{"compound": "CaGe2S3", "space_group": "P-3m1, #164", "method": "r2SCAN+SOC", "E_f [eV atom⁻¹]": -0.88}
{"compound": "Au8F6S", "space_group": "R-3, #148", "method": "DFT-r2SCAN", "E_f [eV atom⁻¹]": -0.54}
{"compound": "B5BiP2Sb2", "space_group": "R3m, #160", "method": "DFT-PBEsol", "E_f [eV atom⁻¹]": 0.32}
{"compound": "RhSc", "space_group": "P4/mmm, #123", "method": "PET-OMat-S (machine-learned potential)", "E_f [eV atom⁻¹]": -1.00, "experimental value": "RhSc (Pm-3m): formation enthalpy -189 kJ/mol"}
{"compound": "η-Cu2In", "space_group": "P63/mmc", "method": "DFT-HSE06", "remark": "doubtful: it includes the strain energy of another functional's geometry", "E_f [eV atom⁻¹]": 0.00, "experimental value": "formation enthalpy -24 kJ/mol (η)"}
{"compound": "Hf3O8V", "space_group": "P-4m2, #115", "method": "DFT-r2SCAN", "E_f [eV atom⁻¹]": -3.48}
{"compound": "Al2As3In4N3", "space_group": "P3m1, #156", "method": "DFT-HSE06", "remark": "doubtful: it includes the strain energy of another functional's geometry", "E_f [eV atom⁻¹]": -0.05}
{"compound": "Ni2PtRu3", "space_group": "Cmmm, #65", "method": "SevenNet-0 (machine-learned potential)", "E_f [eV atom⁻¹]": 0.11}